Simulation summary

[r2SCAN+rVV10] selenium dioxide (space group #57): mean atomic volume = 13.9 Å^3/atom; vs experiment: SeO2 (P42/mbc): volume 14.65 Å³/atom (173 K, diffraction)
[DFT-r2SCAN] V₂AlB₆ (space group #160): mean atomic volume = 8.3 Å^3/atom
[HSE06+D3] indium sulfide bromide (space group #160): mean atomic volume = 28.3 Å^3/atom
[DFT-r2SCAN] Sc₁₅Zr₂₁B₄C₃₆ (space group #123): mean atomic volume = 12.8 Å^3/atom
[DFT-r2SCAN] Hf₉GeTe₁₇ (space group #156): mean atomic volume = 31.6 Å^3/atom
[r2SCAN+rVV10] CsTa6Te12 (space group P-1): mean atomic volume = 33.8 Å^3/atom
[DFT-r2SCAN] ordered Hf₀.₅Zr₀.₅N (space group #166): mean atomic volume = 11.8 Å^3/atom
[DFT-r2SCAN] Sc₃O (space group #164): mean atomic volume = 18.9 Å^3/atom
[HSE06+D3] boron nitride (space group #194): mean atomic volume = 9.5 Å^3/atom; vs experiment: volume 9.04 Å³/atom (diffraction)
[DFT-r2SCAN] BaSr₂Ca₂Si₂N₆ (space group #15): mean atomic volume = 16.1 Å^3/atom
[DFT-r2SCAN] ZrAl₂₆B₅₄ (space group #191): mean atomic volume = 8.6 Å^3/atom
[DFT-r2SCAN] BeGaAl₂GeN₅ (space group #36): mean atomic volume = 10.1 Å^3/atom
[DFT-r2SCAN] CaPd₄Al (space group #191): mean atomic volume = 17.6 Å^3/atom
[DFT-HSE06] LiSc2HfTiN5 (space group P41): mean atomic volume = 10.8 Å^3/atom
[DFT-r2SCAN] Co₂AlSi₂ (space group #164): mean atomic volume = 12.0 Å^3/atom
[DFT-r2SCAN] Ba₂CaSc₄In₃O₂ (space group #139): mean atomic volume = 24.4 Å^3/atom
[r2SCAN+rVV10] beta-BaZn2As2 (space group I4/mmm): mean atomic volume = 22.6 Å^3/atom; vs experiment: BaZn2As2 (Pnma): volume 23.19 Å³/atom (diffraction)
[DFT-r2SCAN] K₄Ta₂Se₉ (space group #14): mean atomic volume = 32.8 Å^3/atom
[DFT-r2SCAN] Tm3Ru2Ge3 (space group Cmcm): mean atomic volume = 19.2 Å^3/atom
[DFT-r2SCAN] LaAl(CN₂)₃ (space group #161): mean atomic volume = 14.2 Å^3/atom
[r2SCAN+rVV10] LiAsTeO6 (space group R3): mean atomic volume = 11.4 Å^3/atom
[DFT-r2SCAN] Zn2InTaO6 (space group R3): mean atomic volume = 11.4 Å^3/atom
[DFT-r2SCAN] TaNb (space group Cmmm): mean atomic volume = 18.0 Å^3/atom
[r2SCAN+U] ordered Ba₂.₅Sr₀.₅Fe₂O₆ (space group #65): mean atomic volume = 15.3 Å^3/atom